First-principles data

crystal & space group & case & experimental value & theory & remark & static ε$_r$ \\
\hline
1T-HfS$_2$ & - & +1% isotropic strain within the (0001) plane & unstrained HfS2 (CdI2 type, P-3m1): static permittivity 23.1 (in the basal plane, 298 K, from oscillator fit to reflectance, infrared reflectance) & PBE+D3(BJ) & - & 30.1 \\
MgZnO2 & Pmmn & - & - & PBE & - & 17.7 \\
Mg2SnSiN4 & I-4 & - & - & LDA & - & 9.1 \\
Li$_2$ZrN$_2$ & P$\bar{3}$m1, No. 164 & [11$\bar{2}$0] axis strained uniaxially by -1.5% & - & PBEsol & - & 32.9 \\
CdZn$_2$S$_3$ & Imm2, No. 44 & -0.5% isotropic strain within the (100) plane & - & PBE & - & 9.7 \\
ScAlN2 & R-3m & - & - & r2SCAN & - & 29.7 \\
orthorhombic MgSiN$_2$ & - & +1% isotropic strain within the (010) plane & unstrained MgSiN2 (Pna21): static permittivity 9.5 (powder) & PBEsol & - & 8.9 \\
Li$_5$NCl$_2$ & R$\bar{3}$m, No. 166 & uniaxially strained by +1.5% along [1$\bar{1}$00], zero transverse strain & - & r2SCAN & - & 10.2 \\
ZnO & P6$_3$mc, No. 186 & - & ZnO (wurtzite, P63mc): static permittivity 9 & PBE & doubtful & 11.3 \\
B4 MgO & - & - & MgO (cubic, Fm-3m): static permittivity 9.6 & r2SCAN & - & 5.8 \\
InAlO$_3$ & R3m, No. 160 & -1% isotropic strain within the (11$\bar{2}$0) plane & - & PBEsol & - & 10.0 \\
cubic Cs$_3$AlF$_6$ & Fm$\bar{3}$m, No. 225 & - & - & r2SCAN & - & 9.0 \\
LiNbO2 & P63/mmc & - & - & PBEsol & - & 14.5 \\
ordered Sn$_{0.125}$Si$_{0.875}$C & Pm, No. 6 & applied [010]–[001] shear of +2.25% & - & PBE & - & 11.1 \\
Sc$_2$InN$_3$ & P$\bar{3}$m1, No. 164 & +2% isotropic strain within the (10$\bar{1}$0) plane & - & PBEsol & - & 56.3 \\
YSc$_2$In$_2$N$_5$ & Imm2, No. 44 & -1% isotropic strain within the (001) plane & - & LDA & doubtful & 47.4 \\